Calculated properties

formula & symmetry & functional & lattice constant a [Å] & lattice constant b [Å] & lattice constant c [Å] & experiment \\
\hline
orthorhombic ZnSeO3 & #61 & revTPSS & 6.230 & 12.031 & 7.362 & a = 6.225, b = 11.976, c = 7.188 Å (diffraction, on the paper's own axes) \\